First-principles data

PET-OMat-S (machine-learned potential) predicts that AlCo₃Fe₂ in P3̄m1 has a volume of 12 Å³/atom.

PBE predicts that AsGa₂Sb in P3m1 has a volume of 27 Å³/atom.

PBEsol gives L10 CuNi in P4/mmm a volume of 11 Å³/atom.

PBE gives fluorite cadmium(II) fluoride a volume of 14 Å³/atom. Experiment gives it a volume of 13.03 Å³/atom (diffraction).

PBE gives Pb₄STe₃ in Pm3̄m a volume of 34 Å³/atom.

r²SCAN predicts that tetragonal perovskite LaLiO₆Ti₂ has a volume of 12 Å³/atom.

SevenNet-l3i5 (machine-learned potential) predicts that monoclinic AlGaO₃ has a volume of 10 Å³/atom.

MACE-MPA-0+D3(BJ) (machine-learned potential) predicts that BiSbTe₃ in R3m has a volume of 33 Å³/atom.

PBE gives SnGe2O6 in C2 a volume of 16 Å³/atom.

PET-OMAD-S (machine-learned potential) gives Ge₂SiSn in P4̄m2 a volume of 25 Å³/atom.

PBE predicts that KAlMo₂O₈ (potassium aluminum molybdate) in P3̄m1 has a volume of 17 Å³/atom.

PET-OMat-S (machine-learned potential) predicts that GaO₃V in R32 has a volume of 10 Å³/atom.

rigid-ion Morse (force field) gives GeO₄Si in F222 a volume of 15 Å³/atom.

PBEsol predicts that Al₂Ti in Fm3̄m has a volume of 19 Å³/atom. Experimentally, Al2Ti (Cmmm) has a volume of 16.09 Å³/atom (diffraction).

PBEsol gives CSi₇ in P4̄3m a volume of 17 Å³/atom.

SevenNet-l3i5 (machine-learned potential) gives SnO₂ (stannic oxide) in P3₁21 a volume of 18 Å³/atom. As measured, SnO2 (P42/mnm) has a volume of 11.92 Å³/atom (diffraction).

PBEsol predicts that GaLuIn2O6 in R3 has a volume of 12 Å³/atom.

PET-MAD-S 1.6 (machine-learned potential) gives w-BN in P63mc a volume of 6 Å³/atom. As measured, BN (F-43m) has a volume of 5.91 Å³/atom (diffraction).

SevenNet-0 (machine-learned potential) predicts that CoGeNiSi₃ in R3m has a volume of 14 Å³/atom.

PET-MAD-S 1.6 (machine-learned potential) gives Hf₂Se₈SnZr in P1 a volume of 23 Å³/atom.

PBE gives rock-salt titanium monocarbide in Fm3̄m a volume of 10 Å³/atom. Experimentally, TiC (Fm-3m) has a volume of 10.13 Å³/atom (diffraction).

rVV10 gives MoNb₂S₁₀W₂ in Cm a volume of 19 Å³/atom.

MACE-MPA-0 (machine-learned potential) gives MgCd2Zn3O6 in C2 a volume of 14 Å³/atom.

MACE-MPA-0+D3(BJ) (machine-learned potential) gives CdTlIn3As4Se in R3m a volume of 29 Å³/atom.

MACE-MPA-0 (machine-learned potential) gives antifluorite rubidium selenide in Fm3̄m a volume of 46 Å³/atom. Experiment gives it a volume of 42.97 Å³/atom (diffraction).

PBE+D3 gives Li2ZnSiGeO6 in P2 a volume of 14 Å³/atom.

PBEsol gives Li₄Nb₃O₁₂Ta in R3 a volume of 10 Å³/atom.

PET-OMat-S (machine-learned potential) predicts that Fe₂Mn in Fmmm has a volume of 11 Å³/atom.

PBE+D3(BJ) predicts that CuO₂Sn in P4mm has a volume of 15 Å³/atom.

PBE+D3(BJ) predicts that GaGe₂Te₂Tl in R3m has a volume of 30 Å³/atom.

rev-vdW-DF2 gives PbBr₂ (lead dibromide) in P6₃mc a volume of 35 Å³/atom. As measured, PbBr2 (Pnma) has a volume of 30.32 Å³/atom (diffraction).

PET-OMAD-S (machine-learned potential) predicts that wolframite-type zinc tungstate has a volume of 11 Å³/atom. Experiment gives it a volume of 11.07 Å³/atom (293 K, diffraction).